First-principles data

* Ca3AlN3(100) slab (P2_1/c): the study of adsorption in HSE06+D4 (starting from r2SCAN+rVV10's structures) adsorption energy of O by HSE06+D4 0.25 eV, adsorption energy of S by HSE06+D4 -2.34 eV, adsorption energy of O less that of S by HSE06+D4 2.59 eV
* TmTi30C31 (R-3): r2SCAN meta-GGA volume 10.3 Å³ per atom
* BaLa2CdSe5 (I4/mcm), (112) surface: r2SCAN+rVV10 (remark: perhaps lowered by a distortion) surface energy 0.80 J/m²
* Ca3Cd2O4(OH)F(0001) slab (R-3m): r2SCAN+rVV10 semilocal ionisation energy 6.97 eV, semilocal electron affinity 4.01 eV
* LaHgSb (Cmcm): r2SCAN+D4 formation energy -0.97 eV per atom
* Mg6ZnAlSbTe7 (Pmn2_1): a search for surface states (r2SCAN+rVV10) (remark: may differ on a face or cut of like energy) computed reach of empty surface states into the gap 0.01 eV, computed reach of filled surface states into the gap 0.00 eV, computed part of the gap that surface states fill 0.01 eV
* ScHfSb (I4/mmm): r2SCAN meta-GGA formation energy -0.74 eV per atom
* Ca2PbTiSi2O10 (P-1): r2SCAN meta-GGA density 4.68 g/cm³, energy above competing phases 18 meV/atom, cohesive energy 5.94 eV/atom
* LiBa2Sr2AgSc2HfO8Te2 (I-4m2): r2SCAN meta-GGA volume 17.4 Å³ per atom
* Li2GdScNb20O32 (P1): r2SCAN meta-GGA bulk modulus 99 GPa
* Li3AsO4 (Pmn21): r2SCAN+rVV10 formation energy -2.12 eV per atom; vs lab value: formation enthalpy = -1702 kJ/mol (298 K, Barin's thermochemical tables)
* Sb2SeS2 (C2/m): G0W0 with spin-orbit coupling computed band gap 1.70 eV; vs lab value: Sb2SeS2 (alloy, Pnma): band gap = 1.42 eV (film, optical transmission)